First-principles data

| Formula | Space group | Case | Method | Result | observed |
|---|---|---|---|---|---|
| CuO | P42/mmc | - | PBEsol | unit-cell parameter a 2.905 Å; unit cell dimension c 5.125 Å; crystal density 6.107 g cm⁻³; nearest-neighbor distance averaged over all atoms 1.937 Å; shortest interatomic contact 1.937 Å | CuO (tenorite, C2/c): density 6.5 g/cm³ |
| Re3MoO12 | P4/mmm, #123 | fluorine-on-oxygen substitution (site 4 of 4), 1 in 24 | WC | DOS near E_F (about ±0.4 eV) 0.222 states/eV per atom | - |
| wurtzite MgTe(11-20) surface | - | 6.8 Å film | PET-MAD-S 1.6 (machine-learned potential) | E_surf 0.37 J/m2 | - |
| ReCoP | Pnma, #62 | - | PBE | atomic volume 11.9 Å^3/atom | - |
| HfNi2Si2(1 0 0) surface | I4/mmm, #139 | 5.6 Å film | PBE | DOS near E_F (about ±0.2 eV) 0.781 states/eV per atom | - |
| diamond cubic Si(0 0 1) surface | - | 5.4 Å film, hydrogen-capped | r²SCAN | VBM depth below vacuum 5.57 eV | - |
| 6R-PbI2 | R-3m | sheet, 1 layer | PBE+D3(BJ) | VBM depth below vacuum 6.33 eV | - |
| ordered SnS0.5Se0.5(1 0 0) surface | Pmn21, #31 | 6.2 Å film | PBE | electron affinity 4.30 eV | - |
| LiF | Fm-3m | neutral Li vacancy, 54-atom cell | HSE06 | computed width of the largest electronic gap close to E_F 10.76 eV; computed gap between the highest occupied and lowest unoccupied levels 0.000 eV; total spin moment m_s of the cell 1 μB; largest local spin magnetic moment μ_spin 0.108 μB | undoped LiF (Fm-3m): band gap 13.6 eV (direct, at zone centre) |
| A-type Y2O3 | P-3m1 | - | PBEsol | atomic volume 13.3 Å^3/atom | Y2O3 (Ia-3): volume 14.87 Å³/atom (diffraction) |
| Rb2NiTe2 | Immm, #71 | - | HSE06 | computed energy band gap 1.35 eV | - |
| delta-WN(11-20) surface | P-6m2, #187 | 4.3 Å film | PBE | nearest-neighbor distance averaged over all atoms 2.114 Å; slab thickness d between the centres of the outermost atoms 2.707 Å; shortest interatomic contact 2.088 Å | - |
| ordered Ge0.5Si2.5N4 | I-4, #82 | - | PBEsol+D3(BJ) | computed width of the largest electronic gap close to E_F 3.470 eV; computed gap between the highest occupied and lowest unoccupied levels 3.470 eV | - |
| alpha-quartz GeO2(0001) surface | P3121, #152 | 5.6 Å film | HSE06 | computed direct band gap 3.713 eV | bulk GeO2 (hexagonal, quartz type, P3121): band gap 6.6 eV |
| Ta6AsP5 | P-62m, #189 | - | PET-OMAD-S (machine-learned potential) | atomic volume 15.7 Å^3/atom | - |
| Ge7C | Cm | (010) surface, 5.7 Å film | PBEsol | nearest-neighbor distance averaged over all atoms 2.224 Å; slab thickness d between the centres of the outermost atoms 4.901 Å; shortest interatomic contact 1.882 Å | - |